Calculated properties

r2SCANh run on Zr5Pb3 (P63/mcm) finished: a-axis lattice constant = 8.607 Å, cell length c = 5.852 Å [measured: a = 8.529, c = 5.852 Å (diffraction)]
rVV10 run on cubic B₆Si finished: formation energy per atom = 0.43 eV atom⁻¹ [measured: B6Si (phase not stated): formation enthalpy = -117 kJ/mol]
HSEsol run on B₃Ca₄O₁₀Pr (#8) (remark: of the electrons alone, at long wavelengths) finished: optical index n = 1.72, linear birefringence = 0.0319
HSE06 run on Au₂Zr (#139) finished: formation energy per atom = -0.60 eV atom⁻¹
PBE run on half-Heusler CoSbZr (#216) finished: aggregate shear modulus = 78.5 GPa, polycrystalline Young's modulus E = 197 GPa, ν (polycrystalline) = 0.258, C11 = 267 GPa, C12 = 70.5 GPa, C13 = 70.5 GPa [measured: Young's modulus = 207 GPa (sound velocities)]
AM05 run on ferroelectric NNaO₂ finished: aggregate shear modulus = 10.9 GPa, polycrystalline Young's modulus E = 28.1 GPa, ν (polycrystalline) = 0.285, C11 = 26.1 GPa, C12 = 13.5 GPa, C13 = 10.5 GPa
vdW-DF-cx run on orthorhombic FeNdO₃ (remark: 4f moments left out) finished: spin magnetic moment of Fe = 3.52 μ_B [measured: ordered moment = 4.57 μB (for Fe, 43 K)]
LDA run on Ti4O7 (P-1) finished: a-axis lattice constant = 5.507 Å, unit cell dimension b = 6.773 Å, cell length c = 7.045 Å, α = 64.06 deg, crystallographic angle β = 71.27 deg, lattice angle γ = 75.43 deg [measured: a = 5.593 Å (X-ray diffraction, on the paper's own axes)]